crystal & symmetry & case & functional & volume [Å³/atom] & lab value \\
\hline
calcite-type TiBO3 & R-3c, no. 167 & - & DFT (PBEsol) & 9.3 & volume 9.42 Å³/atom (diffraction) \\
Ga5P2As3 & R3m & - & GFN1-xTB (tight binding) & 23.4 & - \\
Sr2SnTiO6 & Fm-3m, no. 225 & +1.2% uniaxial strain along [110] & DFT (PBEsol) & 12.7 & - \\
Sr2MgReSe6 & Fm-3m & - & r2SCAN meta-GGA & 25.6 & - \\
PtTi3GeSi3 & Pm, no. 6 & - & DFT (PBE) & 16.1 & - \\
HfNb2CN2 & Immm, no. 71 & - & DFT (PBEsol) & 11.0 & - \\
hexagonal LiO & P63/mmc, no. 194 & - & PET-OMAD-S+D3(BJ) (machine-learned potential) & 7.6 & volume 8.37 Å³/atom (diffraction) \\
Ru4PbSi3 & R3, no. 146 & - & DFT (PBEsol) & 14.4 & - \\
InS & P-6m2, no. 187 & - & PBE+D3(BJ) & 26.0 & InS (Pnnm): volume 23.29 Å³/atom (diffraction) \\
InGaTe2 & I222, no. 23 & at 3 GPa & MACE-MPA-0 (machine-learned potential) & 28.1 & - \\
LaLuO3 & P3m1, no. 156 & -1% biaxial strain in the (0001) plane & WC & 14.2 & - \\
Mg2SnGeO6 & Cm, no. 8 & -1.5% biaxial strain in the (100) plane & PET-OMat-S (machine-learned potential) & 12.1 & - \\
CaCr3Mn4O12 & Im-3 & - & PBE+U & 10.5 & - \\
HfSiO4 & Cmmm & - & r2SCAN meta-GGA & 10.1 & HfSiO4 (I41/amd): volume 10.73 Å³/atom (diffraction) \\
MgTe & Fm-3m, no. 225 & - & DFT (PBE) & 26.6 & MgTe (P63mc): volume 32.42 Å³/atom (diffraction) \\
Ge11C & P3m1, no. 156 & - & r2SCAN meta-GGA & 21.1 & - \\